B2 RuGa (space group Pm-3m)
functional: PBEsol
mean atomic volume: 13.4 Å3/atom
experimental value: volume = 13.64 Å³/atom (diffraction)

monoclinic BeMg₃SeTe₃ (space group Cm)
functional: PBEsol
mean atomic volume: 28.4 Å3/atom

tetragonal Nb₅Mo₃ (space group P4/mmm), +1% (100) biaxial strain
functional: SevenNet-l3i5 (machine-learned potential)
mean atomic volume: 17.6 Å3/atom

tetragonal TiGa (space group P4/mmm)
functional: r²SCAN
mean atomic volume: 17.0 Å3/atom

rhombohedral ordered In₀.₅Al₀.₅P₀.₅As₀.₅ (space group R3m)
functional: r²SCAN
mean atomic volume: 24.2 Å3/atom

orthorhombic AuSi₂P₃ (space group Imm2)
functional: PET-OMat-S+D3(BJ) (machine-learned potential)
mean atomic volume: 18.8 Å3/atom

tetragonal BaPt₂Zn₂ (space group I4/mmm)
functional: r²SCAN
mean atomic volume: 20.9 Å3/atom

tetragonal ZrHf₂Mo (space group P4/mmm)
functional: PBEsol
mean atomic volume: 19.8 Å3/atom

tetragonal Sc₂As (space group P4/nmm)
functional: HSE06
mean atomic volume: 19.8 Å3/atom

hexagonal WTiRu₆ (space group P6̄m2)
functional: r²SCAN
mean atomic volume: 14.0 Å3/atom

rhombohedral Ta₅Mo₂ (space group R3̄m)
functional: EAM (force field)
mean atomic volume: 17.3 Å3/atom

LaVO4 (space group I41/a), started as C2/c
functional: r²SCAN
mean atomic volume: 13.5 Å3/atom
experimental value: LaVO4 (P21/c): volume = 13.91 Å³/atom (diffraction)

orthorhombic CBrN (space group Pmmn), under 6 GPa pressure
functional: LDA
mean atomic volume: 15.0 Å3/atom

cubic Zr₃CdC (space group Pm3̄m)
functional: LDA
mean atomic volume: 18.0 Å3/atom

tetragonal Hf₂Zr₂O (space group P4/mmm)
functional: r²SCAN
mean atomic volume: 18.5 Å3/atom

orthorhombic Zr₂TiPd₂In₃ (space group Amm2)
functional: HSE03
mean atomic volume: 19.7 Å3/atom

trigonal HfZr₂S₂Se₄ (space group P3m1), -0.75% (0001) biaxial strain
functional: rVV10
mean atomic volume: 24.7 Å3/atom

rhombohedral RbBrF₂ (space group R3̄m)
functional: PBEsol
mean atomic volume: 27.0 Å3/atom

orthorhombic ordered Zr₀.₅Ti₀.₅C (space group Pmmn)
functional: PET-OMAD-S (machine-learned potential)
mean atomic volume: 11.3 Å3/atom

tetragonal K₂TlPO₄ (space group I4̄2m)
functional: HSE06
mean atomic volume: 18.2 Å3/atom

Mg2AuCu3 (space group R-3m)
functional: mBEEF
mean atomic volume: 14.9 Å3/atom

orthorhombic AlBN₂ (space group Pmc2₁)
functional: optPBE-vdW
mean atomic volume: 8.2 Å3/atom

Sc2NiZn3 (space group R-3m)
functional: LDA
mean atomic volume: 14.7 Å3/atom

kesterite CZGS
functional: r²SCAN
mean atomic volume: 18.5 Å3/atom

tetragonal Ti₃Ag₄ (space group I4/mmm)
functional: PBEsol
mean atomic volume: 16.4 Å3/atom

tetragonal cesium lead tribromide (space group I4/mcm)
functional: SevenNet-0+D3(BJ) (machine-learned potential)
mean atomic volume: 40.1 Å3/atom
experimental value: CsPbBr3 (Pnma): volume = 39.83 Å³/atom (diffraction)

NbIrCo (space group P63/mmc), +1.2% uniaxial strain along [11-20]
functional: LDA
mean atomic volume: 13.4 Å3/atom

trigonal In₇Sb₂ (space group P3̄1m)
functional: HSE12s
mean atomic volume: 27.0 Å3/atom

rhombohedral sodium azide (space group R3̄m), initial symmetry R3m
functional: PBEsol
mean atomic volume: 14.6 Å3/atom

ScTi2Nb3Mo3Ga3 (space group Cmm2)
functional: MS-PBEl
mean atomic volume: 16.5 Å3/atom

tetragonal GaAl₂N₃ (space group P4/nmm), -2.4% (110) biaxial strain
functional: PET-OMat-S+D3(BJ) (machine-learned potential)
mean atomic volume: 8.4 Å3/atom

orthorhombic CuSi (space group Immm)
functional: PBEsol
mean atomic volume: 13.7 Å3/atom